Task: estimate the PBE result for P substituting for As (next to 3 Cr and 6 Ni) in CrNiAs (space group P-62m) (1 in 9).
Answer: a 6.186 Å, unit cell dimension c 3.604 Å, mean dopant-site bond length (CN = 9) 2.363 Å and ΔV_atom/V_atom -1.482 %

Q: What does PBE give for the Hf_Y defect (site 1 of 2) in Y2TaNbO8 (space group C2) (1/4 substitution)?
A: The a is 6.975 Å, the unit cell dimension b is 10.91 Å, the unit cell dimension c is 5.095 Å, the mean dopant-site bond length (CN = 8) is 2.237 Å and the ΔV_atom/V_atom is -3.183 %.

Q: What does PBEsol give for Ga substituting for Hg in LaHg (space group P4/mmm) (under +3% of biaxial strain in the (001) plane, 1 in 16)?
A: The a is 3.957 Å, the unit cell dimension c is 3.650 Å, the mean dopant-site bond length (CN = 14) is 3.529 Å and the ΔV_atom/V_atom is -0.453 %.

Task: estimate the PBEsol result for La2BiO2 (space group I4/mmm).
Answer: a 4.031 Å, unit cell dimension c 14.05 Å, D_calc 7.549 g/cm3, average nearest-neighbor distance 2.613 Å and shortest interatomic distance d_min 2.350 Å
Experiment gives La2BiO2 (I4/mmm) a = 4.084 Å (powder).

Q: What does PBE give for Ge substituting for Sn in HfSnSi2O8 (space group I-4m2) (1 in 4)?
A: The a is 6.567 Å, the unit cell dimension c is 6.084 Å, the mean dopant-site bond length (CN = 8) is 2.195 Å and the ΔV_atom/V_atom is -1.130 %.

Q: What does PBE give for Ta3B2 (space group P4/mbm)?
A: The a is 6.202 Å and the unit cell dimension c is 3.298 Å.
Experimentally, it has a = 6.176, c = 3.284 Å (U3Si2 type).

Q: What does PBE give for the Bi_Ti defect in cubic TiH2 (1/8 substitution)?
A: The a is 4.558 Å, the mean dopant-site bond length (CN = 8) is 2.477 Å and the ΔV_atom/V_atom is 9.478 %.

Task: estimate the PBEsol result for HfMnGe (space group P-62m).
Answer: a 6.536 Å, unit cell dimension c 3.767 Å, D_calc 10.94 g/cm3, average nearest-neighbor distance 2.560 Å and shortest interatomic distance d_min 2.450 Å
Measurements on it find a = 6.699, c = 3.803 Å.